Computed values

Crystal; Symmetry; System; Theory; Remark; Highest optical phonon frequency at Γ [1/cm]; observed
beta-cristobalite SiO2; I-42d; at 2.5 GPa; GGA-PBE; without LO-TO splitting; 1072; SiO2 (rutile (stishovite), P42/mnm) at ambient pressure: highest zone-centre phonon = 967 cm⁻¹ (Raman scattering)
wurtzite CuCl; P6_3mc; -1% isotropic strain within the (0001) plane; GGA-PBE; without LO-TO splitting; 253; unstrained CuCl (F-43m): highest zone-centre phonon = 173 cm⁻¹ (single crystal, 80 K, Raman)
tetrataenite (NiFe); -; -; EAM (force field); without LO-TO splitting; 297; -
strontium bismuth tantalum oxide Sr2BiTaO6; R-3; -; GGA-PBEsol; without LO-TO splitting; 756; -
NbRu2Co intermetallic; P4/mmm; -; MACE-MPA-0 (machine-learned potential); without LO-TO splitting; 192; -
InBP2; P-4m2; -; GGA-PBEsol; without LO-TO splitting; 638; -
CuAu-ordered InGaSb2; P-4m2; -1.2% uniaxial strain along [100]; GGA-PBEsol; without LO-TO splitting; 205; -
ordered Mg0.5Zn0.5O; R3m; -; rigid-ion Morse (force field); without LO-TO splitting; 647; -
SnGeSi14; P-42m; -; PET-OMat-S (machine-learned potential); without LO-TO splitting; 486; -
manganese palladium nickel germanide MnPdNiGe; F-43m; -; PET-OMat-S (machine-learned potential); without LO-TO splitting; 211; -
CdIn2Se2Te2; C2; -; PBEsol+D3(BJ); without LO-TO splitting; 209; -
ordered Sc0.6In0.4N; I4/mmm; (001) in-plane biaxial strain of -3%, no out-of-plane cell relaxation; PET-OMat-S (machine-learned potential); without LO-TO splitting; 613; -
ordered Hg0.25Zn0.75Se0.5Te0.5; Pmm2; -; GGA-PBEsol; without LO-TO splitting; 210; -
ZrMoS4; P-6m2; -; GFN1-xTB (tight binding); "doubtful: it relaxed to a cell whose proportions differ from the given one's by over 8%; without LO-TO splitting"; 366; -
Al8Te3Se2S3; P4mm; -; SevenNet-0 (machine-learned potential); "doubtful: it relaxed to a cell whose proportions differ from the given one's by over 8%; without LO-TO splitting"; 444; -
ordered GaP0.5As0.25Sb0.25; R3m; -; GFN1-xTB (tight binding); without LO-TO splitting; 330; -
PtNi3Ge4; Pm; -; GGA-PBE; without LO-TO splitting; 267; -
wurtzite MgSe; -; -; GGA-PBE; without LO-TO splitting; 283; -
NbCo3; Pm-3m; on the lattice of NbIr3; GGA-PBEsol; without LO-TO splitting; 116; -
TiSiC2; R3m; +1.5% isotropic strain within the (0001) plane; PET-OMat-S+D3(BJ) (machine-learned potential); without LO-TO splitting; 744; -
C; Fmmm; -; rVV10; without LO-TO splitting; 1543; C (Fmmm): highest zone-centre phonon = 1584 cm⁻¹ (nanostructure, Raman)
CSi3; P-4m2; P = 9 GPa; GFN1-xTB (tight binding); without LO-TO splitting; 570; -
strontium tin bromide SrSnBr4; P4/nmm; -; MACE-MPA-0+D3(BJ) (machine-learned potential); without LO-TO splitting; 208; -
Ca3NP; Pm-3m; -; MACE-MPA-0 (machine-learned potential); without LO-TO splitting; 363; -